{"formula": "Cs3K4AsTe2", "sg": "P63/mmc", "xc": "PBE", "atomic volume [Å³/atom]": 49.8}
{"formula": "PtGaAl", "sg": "P4/mbm", "xc": "r²SCAN", "atomic volume [Å³/atom]": 16.9}
{"formula": "NaCe(CO3)2", "sg": "No. 26", "xc": "r²SCAN", "atomic volume [Å³/atom]": 11.7}
{"formula": "MnTi2N2", "sg": "P4/nmm", "xc": "r²SCAN", "atomic volume [Å³/atom]": 10.3}
{"formula": "ReNCl4 (rhenium nitride tetrachloride)", "sg": "No. 79", "xc": "r2SCAN+rVV10", "atomic volume [Å³/atom]": 22.5}
{"formula": "U2Os3Si", "sg": "No. 194", "xc": "r²SCAN", "atomic volume [Å³/atom]": 16.9}
{"formula": "Cs2AgCrS4", "sg": "No. 82", "xc": "PBE", "atomic volume [Å³/atom]": 30.7}
{"formula": "KCd4Bi3", "sg": "No. 123", "xc": "r²SCAN", "atomic volume [Å³/atom]": 32.6}
{"formula": "Ta2Re", "sg": "No. 139", "xc": "PBE", "atomic volume [Å³/atom]": 17.0}
{"formula": "Mn6FePtGe", "sg": "No. 6", "xc": "r²SCAN", "atomic volume [Å³/atom]": 14.0}
{"formula": "Rb2AgTaS4", "sg": "No. 82", "xc": "HSEsol", "atomic volume [Å³/atom]": 29.2, "experiment": "Rb2AgTaS4 (Fddd): volume 29.64 Å³/atom (diffraction)"}
{"formula": "Na2H(OH)", "sg": "No. 62", "xc": "PBE", "atomic volume [Å³/atom]": 13.3}
{"formula": "KAsO3 (potassium metaarsenate)", "sg": "No. 148", "xc": "r²SCAN", "atomic volume [Å³/atom]": 17.4, "experiment": "KAsO3 (P21/c): volume 17.18 Å³/atom (100 K, diffraction)"}
{"formula": "NiTa3S6", "sg": "No. 8", "xc": "r2SCANh", "atomic volume [Å³/atom]": 17.6}
{"formula": "CuFeVO5", "sg": "P-1", "xc": "r²SCAN", "atomic volume [Å³/atom]": 12.2}
{"formula": "LiFeSiO4", "sg": "I-4", "xc": "r2SCAN+U", "atomic volume [Å³/atom]": 12.2}
{"formula": "Cu2S", "sg": "P4/nmm", "xc": "r2SCAN+rVV10", "atomic volume [Å³/atom]": 17.1, "experiment": "Cu2S (P43212): volume 15.02 Å³/atom (diffraction)"}
{"formula": "Y2CuO4", "sg": "No. 139", "xc": "r2SCAN+rVV10", "atomic volume [Å³/atom]": 11.8}
{"formula": "Cu2TcO4Cl3", "sg": "P21", "xc": "r²SCAN", "atomic volume [Å³/atom]": 19.4}
{"formula": "AgAuS", "sg": "No. 12", "xc": "r2SCAN+rVV10", "atomic volume [Å³/atom]": 19.9}
{"formula": "In3SbAs2", "sg": "No. 44", "xc": "r²SCAN", "atomic volume [Å³/atom]": 30.6}
{"formula": "low-temperature orthorhombic lanthanum copper oxide", "xc": "PBE", "atomic volume [Å³/atom]": 14.0, "experiment": "volume 13.58 Å³/atom (diffraction)"}
{"formula": "RbBr3 (rubidium tribromide)", "sg": "No. 62", "xc": "r2SCAN+rVV10", "atomic volume [Å³/atom]": 34.0}
{"formula": "KNi2Te2", "sg": "No. 139", "xc": "r²SCAN", "atomic volume [Å³/atom]": 24.0}
{"formula": "Li2CdGe", "sg": "No. 164", "xc": "r²SCAN", "atomic volume [Å³/atom]": 18.4}
{"formula": "HfIr2Pd", "sg": "No. 123", "xc": "r²SCAN", "atomic volume [Å³/atom]": 15.4}
{"formula": "BAsO3", "sg": "No. 146", "xc": "PBE", "atomic volume [Å³/atom]": 15.7}
{"formula": "YAg2Si2", "sg": "I4/mmm", "xc": "r²SCAN", "atomic volume [Å³/atom]": 18.4}
{"formula": "VOBr (vanadium(III) oxide bromide)", "sg": "No. 148", "xc": "PBE", "atomic volume [Å³/atom]": 21.8, "experiment": "VOBr (Pmmn): volume 17.92 Å³/atom (diffraction)"}
{"formula": "Mg2Ti3N5", "sg": "No. 88", "xc": "r²SCAN", "atomic volume [Å³/atom]": 9.7}
{"formula": "Li2InPS4", "sg": "I-42m", "xc": "r²SCAN", "atomic volume [Å³/atom]": 21.3}
{"formula": "Li4GeSe4", "sg": "No. 42", "xc": "r²SCAN", "atomic volume [Å³/atom]": 22.1}